First-principles data

- CGe₂Sn₃ (#156), biaxial ε_∥ = -3.6%, (0001) plane: PBEsol+SOC DOS within ~0.2 eV of E_F 0.300 states/eV per atom
- tin monocarbide (#186), ε_[11̄00] = -0.8%, uniaxial: rSCAN calculated band gap 1.15 eV
- MgO₄SnZn (#74), at a pressure of 3 GPa: DFT-PBEsol calculated band gap 1.52 eV
- Ti4CN3 (C2/m): DFT-PBE DOS within ~0.2 eV of E_F 0.363 states/eV per atom
- Si₂Sn (#191): PET-OMAD-S (machine-learned potential) (remark: doubtful: it relaxed to a cell whose proportions differ from the given one's by over 8%) energy relative to the P3̄m1 phase 156.5 meV/atom
- C₂PbSi (#156): DFT (LDA) volume 13.7 A^3/atom
- Mn3SnC (Pm-3m): DFT-PBE magnetic moment per atom 0.63 Bohr magnetons per atom [experiment: saturation moment per atom = 0.234 μB (cubic antiperovskite, powder, 5 K, SQUID magnetization)]
- vanadium(V) oxide arsenate (#2), under biaxial strain of +3% in the (001) plane, other dimensions fixed: PBE+D3(BJ) strain energy per atom 10.85 meV/atom, average in-plane stress (σ_xx + σ_yy)/2 (tensile > 0) 3.919 GPa
- wurtzite lithium fluoride (#186): DFT-PBEsol modulus of rigidity (Hill average) 20.41 GPa, Young's modulus (Voigt–Reuss–Hill average) 54.46 GPa, stiffness matrix element C11 84.56 GPa, stiffness matrix element C12 45.56 GPa, stiffness matrix element C13 42.37 GPa [experiment: LiF (Fm-3m): shear modulus = 51.5 GPa (isotropic-solid value); LiF (NaCl structure, Fm-3m): Young's modulus = 118.64 GPa (polycrystal, 298 K, Voigt-Reuss-Hill average of single-crystal constants, from single-crystal elastic constants)]
- F₇Li₂NiV (#74): DFT (r2SCAN) magnetic moment per atom 0.00 Bohr magnetons per atom
- ordered Hf₀.₃₇₅Ti₀.₆₂₅Si (#25), at a pressure of 10 GPa: DFT (r2SCAN) longest Hf bond length in the first coordination shell 2.826 Å, relative volume variation -8.487 %
- zinc-blende cadmium(II) telluride, +1% [001] uniaxial strain, lateral dimensions fixed: hybrid DFT (HSE06) calculated lowest direct band-gap energy E_dir 1.121 eV [experiment: unstrained CdTe (zincblende, F-43m): band gap = 1.56 eV (300 K)]
- Ga₂NP (#187): DFT (LDA) volume 16.6 A^3/atom
- BNT (#146), +1.6% [0001] uniaxial strain, lateral dimensions fixed: DFT (r2SCAN) mean distance to the closest neighbouring atom 1.962 Å, shortest Na–neighbor distance in the first coordination shell 2.462 Å, longest Na bond length in the first coordination shell 2.495 Å
- F₂P₂PtRh (#156), at a pressure of 1.5 GPa: rev-vdW-DF2 volume 15.6 A^3/atom
- CoCuRh4O8 (F-43m): revPBE magnetic moment per atom 0.25 Bohr magnetons per atom